TiMn2 [P63/mmc]; r2SCAN (remark: in its own antiferromagnetic order); magnetic moment per atom: 0.00 μB/atom
penroseite (NiSe2); LDA; magnetic moment per atom: 0.00 μB/atom
alpha-NiS [P63/mmc]; BEEF-vdW (remark: in its own antiferromagnetic order); magnetic moment per atom: 0.00 μB/atom
gamma′-Ni3Al [Pm-3m]; r²SCAN+D4; magnetic moment per atom: 0.22 μB/atom [expt.: saturation moment per atom 0.0575 μB (L12)]
rock-salt CoO [Fm-3m]; AM05 (remark: in its own antiferromagnetic order); magnetic moment per atom: 0.00 μB/atom
EuIn2As2 [P63/mmc]; PBEsol; magnetic moment per atom: 1.40 μB/atom [expt.: saturation moment per atom 1.4 μB (hexagonal, single crystal, in a saturating field, 5 K, SQUID magnetisation)]
green phase BaYb2CuO5; HSE06+D3; magnetic moment per atom: 0.33 μB/atom
η-Ti4Ni2O; r2SCAN; magnetic moment per atom: 0.43 μB/atom
EuZnGeS4 [Fddd]; PBE+D3 (remark: in its own antiferromagnetic order); magnetic moment per atom: 0.00 μB/atom
PrNi5 [P6/mmm]; rVV10 (remark: 4f moments left out); magnetic moment per atom: 0.24 μB/atom
C15 HfMo2; HSE06+D3; magnetic moment per atom: 0.00 μB/atom
hauerite (MnS2) [Pa-3]; r2SCAN (remark: in its own antiferromagnetic order); magnetic moment per atom: 0.00 μB/atom
MnV2O4 [Fd-3m]; RPBE; magnetic moment per atom: 0.14 μB/atom [expt.: saturation moment per atom 0.3 μB (spinel)]
Ce15B8N25 [R-3c]; PBE+D3; magnetic moment per atom: 0.02 μB/atom
α-CoI2; BEEF-vdW (remark: in its own antiferromagnetic order); magnetic moment per atom: 0.00 μB/atom
beta-MnB; PBE+D3; magnetic moment per atom: 0.90 μB/atom [expt.: saturation moment per atom 0.96 μB]
UN [Fm-3m]; optB88-vdW; magnetic moment per atom: 0.67 μB/atom
Ta [Im-3m]; r²SCAN0; magnetic moment per atom: 0.11 μB/atom
K3Mo10O30 [C2/m]; r²SCAN+rVV10; magnetic moment per atom: 0.00 μB/atom
Cu2MnIn [Fm-3m]; rVV10; magnetic moment per atom: 0.91 μB/atom [expt.: saturation moment per atom 1 μB (moment per Mn)]
sursassite (Mn2Al3Si3O11(OH)3); HSEsol (remark: in its own antiferromagnetic order); magnetic moment per atom: 0.00 μB/atom
Heusler Co2MnGe; rev-vdW-DF2; magnetic moment per atom: 1.25 μB/atom [expt.: saturation moment per atom 1.232 μB]
USi3 [Pm-3m]; rev-vdW-DF2; magnetic moment per atom: 0.00 μB/atom
Cu2Sb-type Mn2Sb; rVV10; magnetic moment per atom: 0.55 μB/atom [expt.: saturation moment per atom 0.627 μB (tetragonal)]
Sm2Mn3Sb4S12 [C2/m]; BEEF-vdW (remark: in its own antiferromagnetic order; 4f moments left out); magnetic moment per atom: 0.00 μB/atom
L21 Ni2TiGa; HSE06+D3; magnetic moment per atom: 0.17 μB/atom
CoPS3 [C2/m]; r²SCAN+rVV10 (remark: in its own antiferromagnetic order); magnetic moment per atom: 0.00 μB/atom
La4FeSb2S10 [Pbcm]; r²SCAN+D3 (remark: in its own antiferromagnetic order); magnetic moment per atom: 0.00 μB/atom
UAl3 [Pm-3m]; LAK (remark: in its own antiferromagnetic order); magnetic moment per atom: 0.00 μB/atom
kagome Fe3Sn2; r²SCAN+D4; magnetic moment per atom: 1.45 μB/atom [expt.: net moment 1.26 μB/atom (roughly, at 5 K, by magnetometry, on a single crystal)]
CeCo3B2 [P6/mmm]; PBE0; magnetic moment per atom: 0.01 μB/atom
MoI2 [Cmce]; LAK; magnetic moment per atom: 0.00 μB/atom